Computed values

| crystal | space group | system | functional | remark | result | expt. |
|---|---|---|---|---|---|---|
| VTaC2 | P4mm | - | PET-OMAD-S (machine-learned potential) | - | E$_f$ -0.57 eV per atom | - |
| 6H-SiC | - | - | hybrid DFT (HSE06) | - | theoretical direct gap E$_g$,dir 4.154 eV | SiC (3C, F-43m): smallest direct gap 6.0 eV (298 K) |
| ordered Sr$_{0.5}$Ca$_{0.5}$S | P4/mmm, No. 123 | -1.5% (001) biaxial strain | DFT-PBEsol | - | atomic volume 23.9 Å3/atom | - |
| TaV$_2$Ge$_6$ | C222, No. 21 | lattice fixed to that of TaNb$_2$Ge$_6$ | DFT (LDA) | - | theoretical bandgap 0.00 eV | - |
| HfSnO | P3m1, No. 156 | - | RPA@r²SCAN | doubtful: it includes the strain energy of another functional's geometry | E$_f$ -1.54 eV per atom | - |
| Ta$_2$TiMo$_3$ | P4/mmm, No. 123 | - | DFT-PBEsol | - | wavenumber of the lowest-lying optical phonon at the Brillouin zone centre (negative if imaginary) 63.23 1/cm; phonon-limited basal-plane resistivity at 300 K 11.26 μΩ cm; c-axis electron-phonon resistivity at 300 K 12.63 μΩ cm; total EPC strength λ 0.650; electron mean free path (EMFP) at 300 K 5.581 nm | - |
| Pd2Au2Al | I4/mmm | - | DFT (r2SCAN) | - | E$_f$ -0.52 eV per atom | - |
| Mg2ScZrAu2Ag2 | P-4m2 | - | DFT (r2SCAN) | - | density of states within about 0.2 eV of the Fermi energy 0.552 states/eV per atom | - |
| 2H-GaP | - | -0.75% (10-10) biaxial strain | PET-OMat-S (machine-learned potential) | - | atomic volume 20.7 Å3/atom | unstrained GaP (F-43m): volume 20.24 Å³/atom (diffraction) |
| AgScIrPt | F-43m, No. 216 | - | r²SCAN+rVV10 | - | density of states within about 0.2 eV of the Fermi energy 0.520 states/eV per atom; ⟨v$_F$⟩ 5.677 10⁵ m/s; orientationally averaged unscreened plasma frequency 5.672 eV; (ρλ)_avg over directions 9.977 10⁻¹⁶ Ω m² | - |
| Ta4Zr2C3 | P31m | - | DFT-PBEsol | - | wavenumber of the lowest-lying optical phonon at the Brillouin zone centre (negative if imaginary) 121.3 1/cm | - |
| YLiO$_2$ | P6$_3$/mmc, No. 194 | - | DFT (r2SCAN) | - | theoretical direct gap E$_g$,dir 3.900 eV | - |